- zinc-blende beryllium sulfide [F-43m], (111) plane strained biaxially by -0.75%: DD-RSH-CAM computed smallest valence-to-conduction band gap at the same k-point 7.286 eV
- C5FeO5 [C2/c], at 2 GPa: HSE06+D3 computed smallest valence-to-conduction band gap at the same k-point 4.821 eV
- Hf1 O8 Si2 Sn1 [I-4m2]: DFT-LDA computed smallest valence-to-conduction band gap at the same k-point 2.816 eV
- Cd8 S6 Se1 Te1 [Pm], constrained to the Hg8S6TeSe lattice: HSE06 hybrid DFT computed smallest valence-to-conduction band gap at the same k-point 1.803 eV, median photon energy hν for optical transitions 6.200 eV
- In3Ga3Al4P6As4 [Cm], on the lattice of In3Ga3Al4P6Sb4: DFT (PBEsol) computed smallest valence-to-conduction band gap at the same k-point 0.323 eV
- Ge1 O6 Pb1 Te1 [P-6c2]: r2SCAN meta-GGA computed smallest valence-to-conduction band gap at the same k-point 3.135 eV
- wurtzite zinc selenide, uniaxial [11-20] strain of +3%, laterally clamped: r2SCANh computed smallest valence-to-conduction band gap at the same k-point 2.285 eV [experiment: unstrained ZnSe (wurtzite, P63mc): band gap = 2.8 eV]
- LiHf2N3 [P-3m1]: HSE06 hybrid DFT computed smallest valence-to-conduction band gap at the same k-point 3.803 eV, harmonic mean of the directional hole effective masses 0.720 m0
- MgCd4STe4 [I-4m2]: HSE06 hybrid DFT computed smallest valence-to-conduction band gap at the same k-point 1.841 eV
- Ag3 As2 Cs1 Rb2 [R-3m], (0001) plane strained biaxially by -3%: vdW-DF-cx computed smallest valence-to-conduction band gap at the same k-point 1.291 eV
- Ge1 Hf1 Mg2 O6 [R3], +3.6% [0001] uniaxial strain: DFT (PBEsol) computed smallest valence-to-conduction band gap at the same k-point 3.874 eV
- Sn4HfS4Se6 [P3m1]: B3PW91 computed smallest valence-to-conduction band gap at the same k-point 2.249 eV
- Ca3 Ge1 O1 [Imma], +2% [100] uniaxial strain: optB88-vdW (remark: doubtful: the gap is so narrow that the bands may be crossed or inverted) computed smallest valence-to-conduction band gap at the same k-point 0.042 eV [experiment: unstrained Ca3 Ge1 O1 (Imma): band gap = 0.8 eV (powder, diffuse reflectance)]
- pyrite-type GeN2, -1% [111] uniaxial strain: evGW@r2SCAN computed smallest valence-to-conduction band gap at the same k-point 5.059 eV, median photon energy hν for optical transitions 10.64 eV
- Al1 Sb2 Se1 [P-1], constrained to the InSb2Se lattice: DFT-LDA computed smallest valence-to-conduction band gap at the same k-point 0.568 eV
- B2 Ba1 Ga2 Se7 [R32]: SCAN0 computed smallest valence-to-conduction band gap at the same k-point 2.990 eV
- HfGeO4 [Cm]: LAK computed smallest valence-to-conduction band gap at the same k-point 3.965 eV
- H8 Sn1 [I-4m2], 1 GPa: evGW0@r2SCAN computed smallest valence-to-conduction band gap at the same k-point 8.894 eV
- C16H6Cl2N4 [P21/c]: DSH computed smallest valence-to-conduction band gap at the same k-point 3.522 eV
- C15H10Te2 [P-1]: r2SCAN+D3(BJ) computed smallest valence-to-conduction band gap at the same k-point 0.542 eV
- Al1 B1 Li2 Se4 [I-4]: r2SCAN0 computed smallest valence-to-conduction band gap at the same k-point 4.372 eV
- Hg1 Mg1 Te2 [C2/c]: DSH computed smallest valence-to-conduction band gap at the same k-point 2.071 eV
- Br1 Cl1 In2 O2 [Pmm2], constrained to the Tl2O2ClBr lattice: GW (G0W0 from HSE06) computed smallest valence-to-conduction band gap at the same k-point 4.693 eV
- Al1 B5 N6 [P3m1], -3.6% biaxial strain in (10-10), no Poisson relaxation: PBE0@PBE computed smallest valence-to-conduction band gap at the same k-point 7.026 eV
- alpha-germanium selenide [Pnma], (001) plane strained biaxially by +1.5%: HSE06 hybrid DFT computed smallest valence-to-conduction band gap at the same k-point 1.417 eV [experiment: unstrained GeSe (Pnma): smallest direct gap = 1.15 eV (single crystal, room-temperature absorption)]
- Ge1 O1 Sr3 [Pnma], (001) plane strained biaxially by +0.75%: r2SCAN meta-GGA computed smallest valence-to-conduction band gap at the same k-point 0.658 eV
- F3 Ga4 N3 [Cm]: DFT-LDA computed smallest valence-to-conduction band gap at the same k-point 0.760 eV
- O5 Se1 Y2 [Aem2]: r2SCANh computed smallest valence-to-conduction band gap at the same k-point 4.383 eV
- SrPbSCl2 [P2/m], on the lattice of SrCaSCl2: DFT-LDA computed smallest valence-to-conduction band gap at the same k-point 2.243 eV
- Cd1 Mg2 Te4 Zn1 [Pm]: HSE06 hybrid DFT computed smallest valence-to-conduction band gap at the same k-point 2.151 eV, harmonic mean of the directional hole effective masses 0.339 m0
- α-N [Pa-3]: HSE06+D3(BJ) computed smallest valence-to-conduction band gap at the same k-point 9.474 eV [experiment: N2 (Pa-3): optical gap = 8.5 eV (film, 6 K, VUV absorption)]
- O1 Si1 Sr3 [Imma], (100) plane strained biaxially by +0.5%: r2SCANh computed smallest valence-to-conduction band gap at the same k-point 0.760 eV [experiment: O1 Si1 Sr3 (Pnma): optical gap = 0.84 eV (from a Tauc plot for a direct gap, at room temperature, by diffuse reflectance, on a pressed powder)]